crystal & symmetry & case & observed & functional & remark & result \\
\hline
Cu-Sn compound Cu3Sn & - & film, in (0001) orientation,, roughly 8 Å in thickness, outermost Sn sites occupied by In & - & AM05 & - & E_vac − E_F 4.4 eV \\
tetragonal niobium vanadium carbide (Nb2VC2) & #127 & - & - & HSE06 & - & polycrystalline transverse sound velocity 4.493 km s⁻¹; elastic-constant Debye temperature T_D 671.3 K \\
tetragonal ordered In0.8Al0.2Sb & #82 & neutral vacancy on the Al sublattice (VAl), relative to the pure elements, supercell of 40 atoms & - & r2SCAN+D3(BJ)-ATM+SOC & doubtful: it includes the strain energy of another functional's geometry & ΔE_f 2.6 eV \\
tetragonal Mg-Sc-Cd compound Mg2ScCd & #139 & - & - & r2SCAN-L & - & formation energy per atom -0.1 eV atom⁻¹ \\
hexagonal Sc-Pd-Sn compound ScPd6Sn2(10-10) surface & #189 & t_film = 12.9 Å & - & HSE06 & doubtful: it includes the strain energy of another functional's geometry & E_surf 1.2 J/m2 \\
hexagonal AuC2SiV4 & #187 & - & - & PBEsol & - & volume per atom 12 Å³ per atom \\
TaWS3Se & Pm & sheet, 2 layers & - & vdW-DF2 & - & DOS within ~0.2 eV of E_F 0.431 states/eV per atom \\
orthorhombic ordered Mg2AgIn0.5Ga0.5S4 & #38 & - & - & PBEsol & - & bulk modulus K 62 GPa \\
trigonal barium magnesium copper antimonide (Ba3Mg2Cu2Sb4) & #164 & neutral vacancy on the Ba sublattice (VBa) (9-fold site), 44-atom simulation cell & - & B3LYP & - & theoretical HOMO-LUMO gap 0.000 eV \\
Nd2O2S & P-3m1 & - & - & PBEsol+SOC & - & highest spin magnetic moment among all atomic sites 2.776 Bohr magnetons; maximum absolute local orbital moment 2.049 Bohr magnetons \\
triclinic AsSn3Te2 & #2 & P on the Te site (PTe), 1 in every 12 substituted & - & LDA & - & DOS within ~0.4 eV of E_F 0.461 states/eV per atom \\
orthorhombic Mg2N3P & #36 & Co on the P site (CoP), 1 in every 6 substituted & undoped Mg2N3P (Cmc21): band gap 5.3 eV (powder, N K-edge X-ray emission and absorption spectroscopy) & r2SCAN+rVV10 & - & theoretical largest energy gap near the Fermi level 2.407 eV; theoretical HOMO-LUMO gap 0.953 eV \\
trigonal Ba-Mg-In-Ga compound BaMgIn2Ga2 & #164 & - & - & HSE06 & - & theoretical energy band gap 0.0 eV \\
hexagonal zirconium zinc indium carbide (Zr4ZnInC2) & #187 & - & - & PBEsol & - & bulk modulus K 122 GPa \\
rhombohedral Sr-Ni-Cu compound SrNiCu2(10-10) surface & #166 & t_film = 3.6 Å & - & PBEsol & - & DOS within ~0.2 eV of E_F 0.963 states/eV per atom \\
hexagonal tantalum niobium molybdenum selenide (Ta2NbMoSe8) & #187 & In on the Nb site (InNb), 1 in every 4 substituted & - & rVV10 & - & substitutional energy 3.2 eV \\
In4Ga3As3Sb4 & P1 & - & - & HSE06 & - & theoretical largest energy gap near the Fermi level 0.344 eV; theoretical HOMO-LUMO gap 0.344 eV \\
Ta5Mo4Co & P4/mmm & (110) surface, 4.5 Å film & - & PBEsol & - & E_vac − E_F 4.6 eV \\
monoclinic scandium sulfide (Sc5S2) & #15 & (001) facet, t_film = 12.4 Å & - & HSE06 & - & E_vac − E_F 3.4 eV \\
γ-Cl2Pd & #14 & - & - & r2SCAN+rVV10 & - & hole eff. mass (directional harmonic avg.) 1.523 m₀ \\
Zn-In compound ZnIn8 & - & film, in (100) orientation,, around 10 Å thick, {110} surface in the parent cubic setting, substitutional Al on the outermost In sites & - & PBEsol & - & E_vac − E_F 3.9 eV \\
high-pressure O3U & - & H on the O site (HO) (site 1 of 3), 1 in every 24 substituted & - & LDA+U & - & net μ_spin per cell 1 Bohr magnetons; highest spin magnetic moment among all atomic sites 0.793 Bohr magnetons \\
3R-CCl2Lu2 & - & nanosheet, 1-layer-thick film & - & r2SCAN+D3(BJ) & - & cleavage energy 0.3 J/m2 \\
hexagonal zirconium tin phosphide (Zr5Sn3P) & #193 & - & - & r²SCAN & - & cell length a 8.601 Å; lattice constant c 5.951 Å \\
monoclinic lutetium scandium vanadium oxide (LuScV3O8) & #8 & - & - & r²SCAN & - & average distance from Sc to its 6 nearest neighbors 2.149 Å; average distance from Lu to its 6 nearest neighbors 2.211 Å \\
tetragonal KNbO3 & - & Cr on the Nb site (CrNb), Cr doping level: 16.7% & - & N12 & - & net μ_spin per cell 1.001 Bohr magnetons; highest spin magnetic moment among all atomic sites 0.855 Bohr magnetons \\
triclinic lithium tin selenide (Li2Sn2Se3) & #2 & Pd on the Li site (PdLi), 1 in every 10 substituted & - & OFR2 & doubtful: it includes the strain energy of another functional's geometry & substitutional energy 2.3 eV \\
cubic ordered Ta0.5Nb0.5W & #216 & Zr on the Nb site (ZrNb), 1 in every 8 substituted & - & vdW-DF-cx & doubtful: it includes the strain energy of another functional's geometry & substitutional energy 0.6 eV \\
MgCu9Sn2 & C2/m & neutral Cu vacancy (site 3 of 3), 36-atom cell, from the pure elements & - & SevenNet-0 (machine-learned potential) & - & ΔE_f 0.7 eV \\
MAX-phase InNZr2 & - & W on the Zr site (WZr), W doping level: 6.25% & - & r²SCAN & - & DOS within ~0.4 eV of E_F 0.404 states/eV per atom \\
monoclinic CGe3Si & #8 & - & - & r²SCAN & - & cell length a 12.03 Å; cell parameter along the b axis 3.670 Å; lattice constant c 9.007 Å \\
orthorhombic ordered In0.875Ga0.125Sb & #25 & neutral vacancy on the In sublattice (VIn) (site 1 of 5), relative to the pure elements, supercell of 32 atoms & - & r2SCAN+D3(BJ)-ATM & doubtful & ΔE_f 2.7 eV \\